{"compound": "AlSr2SbO6", "space_group": "No. 123", "method": "DFT-HSE06", "average volume per atom [Å³ per atom]": 11.9}
{"compound": "NaCe2N3", "space_group": "Immm", "method": "DFT-r2SCAN", "high-frequency dielectric constant ε_∞": 9.55, "minimum optical phonon frequency at q = 0 [cm^-1]": 119, "maximum zone-center phonon frequency with LO-TO splitting [cm^-1]": 542, "average polar-mode frequency ⟨ω⟩ [cm^-1]": 173}
{"compound": "Ca2ScNbO6", "space_group": "C2/m", "method": "DFT-r2SCAN", "mass per unit volume [g/cc]": 4.23, "E_hull (compound itself excluded from the hull) [meV per atom]": 23, "cohesive energy [eV/atom]": 6.57}
{"compound": "ZrNbTc", "space_group": "I4mm", "method": "DFT-r2SCAN", "r2SCAN electron-phonon resistivity at 300 K in the lowest-resistivity direction [μΩ·cm]": 9.51}
{"compound": "Ta3SiC2S4", "space_group": "No. 164", "method": "r2SCAN+rVV10", "solar absorptance α_s (flat surface) [%]": 54, "−ε_1/ε_2 at 633 nm": 0.00, "reflectance R at λ = 633 nm [%]": 50}
{"compound": "SnBrF", "space_group": "No. 4", "method": "r2SCAN+rVV10", "remark": "without LO-TO splitting", "top zone-centre optical mode [cm^-1]": 331}
{"compound": "CsCl-type RuTi", "method": "DFT-r2SCAN", "ΔE_f [eV/atom]": -0.83, "measured": "formation enthalpy = -154 kJ/mol, or -0.798 eV per atom (by calorimetry)"}
{"compound": "Li4Pb2Si3O12", "space_group": "R-3c", "method": "DFT-r2SCAN", "average volume per atom [Å³ per atom]": 12.1}
{"compound": "LiHfON", "space_group": "Pmmn", "method": "a calculation of effective masses (r2SCAN on HSE06's structure, without spin-orbit coupling)", "minimum eigenvalue of the hole effective-mass tensor [m_0]": 0.17, "m_h* along the heaviest direction [m_0]": 4.07, "energy separation between the highest and second-highest valence bands at the VBM k-point [eV]": 0.28, "smallest vertical gap to the next band up among states near the conduction band edge [eV]": 1.09, "smallest energy separation to the next band among states near the valence band maximum [eV]": 0.22, "absolute CBM offset between spin channels [eV]": 0.00}
{"compound": "niobium sulfide (Nb9S)", "space_group": "No. 38", "method": "DFT-r2SCAN", "majority-minus-minority spin polarisation of the current [%]": 0.0, "minimum plasma frequency over all directions [eV]": 1.89, "highest Drude plasma frequency along any direction [eV]": 5.89, "ρ_0λ [10⁻¹⁶ Ω m²]": 8.6, "bulk resistivity × electron MFP along the best axis [10⁻¹⁶ Ω m²]": 5.9, "ρ_0λ along the worst transport axis [10⁻¹⁶ Ω m²]": 48.4}
{"compound": "CaIr2Al", "space_group": "R-3m", "method": "DFT-r2SCAN", "computed band gap E_g [eV]": 0.00}
{"compound": "ScMgCu2", "space_group": "Fm-3m", "system": "wavelength: 250, thickness: 10", "method": "DFT-PBEsol", "b*": 2, "CIE 1976 a,b chroma": 3, "solar absorptance α_s (flat surface) [%]": 33, "light transmittance τ_v of a layer of thickness 10 nm under daylight illumination [%]": 44, "energy width of the hyperbolic regime [eV]": 0.00, "reflectance difference between polarizations at 250 nm [points]": 0}
{"compound": "CdScAsSe", "space_group": "No. 156", "method": "HSE06+D3", "average volume per atom [Å³ per atom]": 23.2}
{"compound": "CuBa2SbI2", "space_group": "No. 160", "method": "r2SCAN+rVV10", "mass per unit volume [g/cc]": 5.13, "cohesive energy [eV/atom]": 3.76}
{"compound": "ZnLi2SiS4", "space_group": "No. 31", "method": "G0W0 with spin-orbit coupling", "computed band gap E_g [eV]": 4.88, "measured": "ZnLi2SiS4 (orthorhombic): band gap = 3.9 eV"}
{"compound": "CdGeSeBr2", "space_group": "Cmcm", "method": "DFT-r2SCAN", "mass per unit volume [g/cc]": 4.67, "E_hull (compound itself excluded from the hull) [meV per atom]": 72, "cohesive energy [eV/atom]": 2.69}